We ran DFT (LDA) on orthorhombic Nb₂MnSi₆ (C222) (under biaxial strain of +3% in the (001) plane) and found that its magnetic moment per atom is 0.09 μB/atom. We ran PBE+U on cubic EuIrAs (P2₁3) and found that its magnetic moment per atom is 2.34 μB/atom. When Sr2MnMoO6 (Fm-3m) (at 4.5 GPa) is calculated with DFT-PBEsol (remark: doubtful), the magnetic moment per atom is 0.18 μB/atom. We ran DFT-PBE on HfNbFe4 (F-43m) and found that its magnetic moment per atom is 0.97 μB/atom. When cubic CoO (Fm3̄m) (in the unit cell of FeO) is calculated with revPBE, the magnetic moment per atom is 1.49 μB/atom. When orthorhombic CeNO₄ (Cmcm) (+3% uniaxial strain parallel to [100]) is calculated with DFT-PBE, the magnetic moment per atom is 0.17 μB/atom. We ran DFT-r2SCAN on orthorhombic FeVO₄ (Cmcm) and found that its magnetic moment per atom is 0.00 μB/atom. When monoclinic NaCo₂TlO₄ (C2/m) is calculated with DFT-r2SCAN, the magnetic moment per atom is 0.76 μB/atom. When hexagonal TiReTe₄ (P6̄m2) (at 0.5 GPa) is calculated with r2SCAN+rVV10, the magnetic moment per atom is 0.14 μB/atom. Experiment gives SrRuO3 (orthorhombic perovskite, Pnma) a saturation moment per atom of 0.28 μB. We ran AM05 on orthorhombic SrRuO₃ (Imma) and found that its magnetic moment per atom is 0.37 μB/atom. When hexagonal LiFe₆In₃Sb₃ (P6̄m2) is calculated with DFT-PBEsol, the magnetic moment per atom is 0.88 μB/atom. We ran DFT-r2SCAN on cubic SrVO₃ (Pm3̄m) (in the unit cell of SrMoO₃) and found that its magnetic moment per atom is 0.20 μB/atom. We ran AM05 on trigonal Mn₂SbCl (P3m1) (in the unit cell of Mn₂AsCl) and found that its magnetic moment per atom is 1.87 μB/atom. We ran RPBE on cubic W₂CoSi (F4̄3m) and found that its magnetic moment per atom is 0.23 μB/atom. When Fe0.5Pd0.5 (alloy, Fm-3m) is measured, the saturation moment per atom is 1.586 μB. We ran DFT (LDA) on L10 FePd (P4/mmm) and found that its magnetic moment per atom is 1.55 μB/atom. When tetragonal CaRuO₂S (P4/mmm) is calculated with DFT-r2SCAN (remark: doubtful), the magnetic moment per atom is 0.18 μB/atom.